Compound	Symmetry	System	measured	Theory	Remark	Result
H6InGaN2F6	Cm	-	-	HSE	-	calculated band gap 6.8 eV
Ni6SnTe2	I4mm	(100) surface, 5.6-Å-thick slab	-	HSE	doubtful: it includes the strain energy of another functional's geometry	surface formation energy 1.2 J/m²
In6NPAs4	Pm	neutral copper interstitial (Cu_i), 24-atom supercell, elemental reference states	-	r2SCAN+D4	-	formation enthalpy 1.1 eV
WMoTe2SSe	-	2D sheet	-	LDA (VWN)	doubtful: it includes the strain energy of another functional's geometry	ΔE_mix vs. isostructural 2D WMoS3Se and 2D WMoTe3Se 4.435 meV atom⁻¹
CaAu7	Fm-3m	neutral calcium vacancy (V_Ca), 32-site supercell, μ_Au at the Au-rich limit	-	SevenNet-l3i5 (machine-learned potential)	-	formation enthalpy 0.0 eV
Ga3N2As	P3m1	gallium-site silicon (Si_Ga) (site 3 of 6), 1/18 substitution	-	r²SCAN	-	N(E) within ~0.4 eV of E_F 0.138 states/eV per atom
Co3Se4O10Cl2	C2/m	-	-	r²SCAN	-	lattice parameter a 7.241 Å; unit-cell parameter b 13.96 Å; c 5.864 Å
Hf4S3Se4Te	P3m1	Zr substituting for Hf (site 2 of 4), 6.25% Zr	-	r2SCAN+D3(BJ)	-	lattice parameter a 3.729 Å; c 24.67 Å; average bond length at the dopant site (6 nearest neighbors) 2.632 Å; relative change in volume per atom 0.033 %
SrYAgSe3	Cmcm	selenium-site bromine (Br_Se) (5-fold site), 1/18 substitution	-	GGA-PBEsol	-	ΔE_sub 0.6 eV
Mo2V2S5Te3	P3m1	neutral vanadium-on-molybdenum antisite (next to 6 Te), 36-atom supercell, elemental reference states	-	r²SCAN	doubtful: it includes the strain energy of another functional's geometry	formation enthalpy 0.0 eV
Pt6ZnSb	Fm-3m	neutral Zn vacancy, 32-atom cell	-	HSE	-	N(E) within ~0.4 eV of E_F 0.477 states/eV per atom
La2Pd2Pb	P4/mbm	-	-	r2SCAN+SOC	-	N(E) within ~0.4 eV of E_F 0.557 states/eV per atom
Tl3PO4	P6_3	phosphorus-site tin (Sn_P), 1/4 substitution	-	r2SCAN+SOC	doubtful: it includes the strain energy of another functional's geometry	ΔE_sub 6.2 eV
Fe2Nb2O7	C2/m	(010) surface, 8.1-Å-thick slab	-	r²SCAN	-	IP 4.9 eV
NbBSe	R-3m	-	-	r2SCAN+D3(BJ)	doubtful	N(E) within ~0.4 eV of E_F 0.181 states/eV per atom
La4Al3GaO12	P-1	-	-	r²SCAN	-	atomic volume 11 Å³/atom
YTiGe	I4/mmm	(100) surface, 8.0-Å-thick slab	-	GGA-PBEsol	-	N(E) within ~0.2 eV of E_F 1.173 states/eV per atom; spin polarization near the Fermi level 2.33 %; max. atomic spin moment m_s 0.930 μ_B
HfPo	P6_3/mmc	(10-10) surface, 12.8-Å-thick slab	-	r2SCAN+SOC	doubtful: it includes the strain energy of another functional's geometry	surface formation energy -0.1 J/m²
FeB-type TiSi	Pnma	(110) surface, 6.3-Å-thick slab	-	r²SCAN	-	surface formation energy 1.9 J/m²
TiSnPt2Se8	P3m1	neutral titanium-on-platinum antisite (Ti_Pt) (site 1 of 2), periodic cell with 36 atoms	-	BEEF-vdW	-	N(E) within ~0.4 eV of E_F 0.313 states/eV per atom
CoAl	P3m1	(11-20) surface, 5.3-Å-thick slab	-	HSE	doubtful: it includes the strain energy of another functional's geometry	surface formation energy 1.6 J/m²
Fe3Co2Ni3	P4mm	(110) surface, 3.4 Å film	-	HSE	-	calculated band gap 0.0 eV
CaPS3	C2/m	-	-	PET-MAD-S 1.6+D3(BJ) (machine-learned potential)	without LO-TO splitting	ω_max(Γ) 553 1/cm
In3Ga2N5	Cm	S substituting for N (site 2 of 5), 1 in 15	-	r²SCAN	-	lattice parameter a 5.952 Å; unit-cell parameter b 3.436 Å; c 14.36 Å; average bond length at the dopant site (4 nearest neighbors) 2.482 Å; relative change in volume per atom 4.271 %
VGe2O6	C2/c	(001) surface, 10.4-Å-thick slab	-	HSE	doubtful: the run may have ended in a false, metastable or unconverged electronic or spin state	N(E) within ~0.2 eV of E_F 0.122 states/eV per atom; spin polarization near the Fermi level 100 %
CsK2Sb	Fm-3m	(110) surface, 6.0 Å film	CsK2Sb (Fm-3m): ionisation energy = 1.9 eV (film, photoemission threshold)	HSEsol	-	IP 2.1 eV
Nb2VWC3	R3m	neutral niobium vacancy (Vac_Nb) (3-fold site), periodic cell with 28 atoms	-	GGA-PBEsol	-	N(E) within ~0.4 eV of E_F 0.501 states/eV per atom
CuZnAs	F-43m	-	-	GGA-PBEsol	-	softest optical mode frequency at q = 0 (negative if unstable) 131.6 1/cm
Sc10Bi5Sb3Te2	Amm2	-	-	GGA-PBEsol	-	N(E) within ~0.4 eV of E_F 0.333 states/eV per atom; alloy formation enthalpy from the I4/mmm parent compounds Sc5Bi4Te and Sc5Sb4Te 1.678 meV atom⁻¹
Pb2SSe	I41/amd	(110) surface, 8.5 Å film	-	optB88-vdW	-	EA 3.5 eV
TiSi2	P3_212	silicon-site lithium (Li_Si), 1/18 substitution	-	PET-OMat-S (machine-learned potential)	-	ΔE_sub 1.2 eV
Rh4ScSn7	Amm2	dopants on mutually distant sites	-	HSE	-	N(E) within ~0.4 eV of E_F 0.333 states/eV per atom